Calculated properties

| Formula | Symmetry | System | Theory | Remark | Result | experiment |
|---|---|---|---|---|---|---|
| HfNi3 | P63/mmc | - | GGA-PBEsol | - | volume 12 Å³ per atom | - |
| GeMn3CoO7 | P63 | - | r²SCAN | - | magnetic moment 1.2 μB per atom | - |
| NaCsGeH6 | F-43m | - | GGA-PBEsol | without LO-TO splitting | highest zone-center phonon 1690 cm⁻¹ | - |
| YIn2AlN4 | P2/m | - | r2SCANh | - | calculated band gap 1.6 eV | - |
| Ti2NbCu3 | P3m1 | at 15 GPa | GGA-PBEsol | - | lattice constant a 2.615 Å; lattice constant c 13.19 Å; density 8.062 g/cm³; mean distance to the nearest neighbour 2.566 Å | - |
| ZrAg | Pm-3m | - | TPSS | - | density of states within about 0.2 eV of the Fermi level 1.549 states/eV per atom; mean Fermi velocity 2.800 10⁵ m/s | - |
| tetragonal WSi2 | - | +2.4% uniaxial strain along [110], other dimensions held | PET-OMAD-S (machine-learned potential) | without LO-TO splitting | highest zone-center phonon 422 cm⁻¹ | WSi2 (I4/mmm): highest zone-centre phonon = 450 cm⁻¹ (film, Raman scattering) |
| PtNiSi2 | Pmn21 | -3.6% biaxial strain in the (010) plane | GGA-PBE | - | density of states within about 0.2 eV of the Fermi level 0.285 states/eV per atom; energy relative to the unstrained cell 29.32 meV/atom; mean in-plane stress, positive in tension -9.584 GPa | - |
| CdZnSSe | Pmm2 | - | GGA-PBEsol | - | volume 23 Å³ per atom | - |
| Nb2VN3 | P-6m2 | - | GGA-PBEsol | - | density of states within about 0.2 eV of the Fermi level 0.148 states/eV per atom | - |
| FeAs | Fm-3m | - | MS2 | not the ground state; doubtful: it includes the strain energy of another functional's geometry | energy relative to the P63/mmc structure 417.1 meV/atom | - |
| MnFe2Co3 | Cmmm | - | GGA-PBE | doubtful | density of states within about 0.2 eV of the Fermi level 0.355 states/eV per atom; spin polarisation near the Fermi level 16.63 % | - |